When InAl2PAs2 (space group #44) (+2.4% biaxial strain in the (010) plane, other dimensions held) is calculated with HSE06@PBE, the calculated Eg^dir is 1.613 eV.

We ran PBE+D3(BJ) on Pd2Te2SeS (space group #156) and found that its formation energy is -0.33 eV/atom.

We ran PET-OMat-S (machine-learned potential) on CsGaS2-mC16 (+0.5% uniaxial strain along [010]) and found that its cell volume per atom is 33.2 Å^3/atom. Measurements on unstrained CsGaS2 (C2/c) find a volume of 30.83 Å³/atom (diffraction).

When Mg4SeTe3 (space group #115) (-0.75% biaxial strain in the (100) plane) is calculated with TPSS, the calculated energy band gap is 2.35 eV.

When Sn4S5Se3 (space group #156) is calculated with PET-OMat-S+D3(BJ) (machine-learned potential), the bulk modulus B0 is 35 GPa.

We ran vdW-DF2 on HfO2 (space group C2/m) (-1.6% biaxial strain in the (100) plane) and found that its cell volume per atom is 15.1 Å^3/atom. As measured, unstrained HfO2 (P21/c) has a volume of 11.53 Å³/atom (diffraction).

We ran MACE-MPA-0 (machine-learned potential) on WMo7N8 (space group #8) (at 3 GPa) (remark: doubtful) and found that its cell volume per atom is 9.9 Å^3/atom.

When AlCNi3 (space group #221) (-0.75% biaxial strain in the (001) plane) is calculated with GGA-PBE, the calculated energy band gap is 0.00 eV.